According to r2SCAN+U, KMnF<sub>4</sub>·H<sub>2</sub>O [C2/c] has a n(K 3p) per atom summed over filled states of 6.0, a centroid of the occupied K 3p PDOS (E<sub>VBM</sub> = 0) of -11.54 eV, a n(Mn 3d) per atom summed over filled states of 4.8, a centroid of the occupied Mn 3d PDOS (E<sub>VBM</sub> = 0) of -3.65 eV, a n(O 2p) per atom summed over filled states of 5.0 and a centroid of the occupied O 2p PDOS (E<sub>VBM</sub> = 0) of -4.57 eV.
At the r²SCAN level, DyRuGa3 [Pm-3m] shows a σ<sub>abs</sub>/V for a small spherical nanoparticle in water at λ = 400–700 nm of 13 μm²/μm³ and a σ<sub>abs</sub>/V for a small spherical nanoparticle in water at λ = 700–1350 nm of 4.5 μm²/μm³.
According to r²SCAN, Zr<sub>4</sub>NiAu [P4/mcc] has a volume of 19.8 Å³/atom.
At the r2SCAN+U level, GaCr2VO6 [R3] shows a convex hull distance ΔE<sub>hull</sub> of 21 meV atom⁻¹ and a crystallographic density D<sub>x</sub> of 5.41 g/cm^3.
At the r2SCAN+rVV10 level, Tl<sub>2</sub>AgPaS<sub>4</sub> [P2/m] shows a formation energy from the elements of -0.99 eV/atom.
At the r²SCAN level, Tm<sub>5</sub>Co<sub>4</sub>Si<sub>14</sub> [P2<sub>1</sub>/c] shows a volume of 15.7 Å³/atom. Experiment gives it a volume of 15.85 Å³/atom (293 K, diffraction).
At the r²SCAN level, Cu2AuZn5 [Fmmm] shows an average atomic basin volume of copper from Bader analysis of 12.9 Å^3, an average atomic basin volume of gold from Bader analysis of 20.3 Å^3 and an average atomic basin volume of zinc from Bader analysis of 12.6 Å^3.
At the r²SCAN level, LaRh<sub>2</sub>Bi [Pnma] shows a formation energy from the elements of -0.58 eV/atom.
According to r²SCAN, ScTa<sub>2</sub>Ru<sub>5</sub>B<sub>2</sub> [Cmmm] has a mean imaginary part of the interband dielectric function from 800 to 2500 nm of 14.
At the r²SCAN level, YPd3Al9 [R32] shows a reflectivity at 450 nm of 55 %, a reflectivity at 550 nm of 50 %, a reflectivity at 633 nm of 51 % and a reflectivity at 650 nm of 51 %.
At the r²SCAN level, MgHf2FeIr2Al2 [P-4m2] shows a n(Hf 5d) per atom summed over filled states of 3.3, a band center ε_5d − E<sub>F</sub> of occupied Hf states of -2.82 eV, a n(Fe 3d) per atom summed over filled states of 6.9, a band center ε_3d − E<sub>F</sub> of occupied Fe states of -1.93 eV, a n(Ir 5d) per atom summed over filled states of 8.0 and a band center ε_5d − E<sub>F</sub> of occupied Ir states of -3.27 eV.
At the r2SCAN+U+rVV10 level, RbCdVCl<sub>6</sub> [C2] shows an effective hole mass along a direction 4° from the a axis of 8.0 m_e, a hole effective mass along b of 31 m_e and a m* of holes at 4° from the normal to (001) of 36 m_e.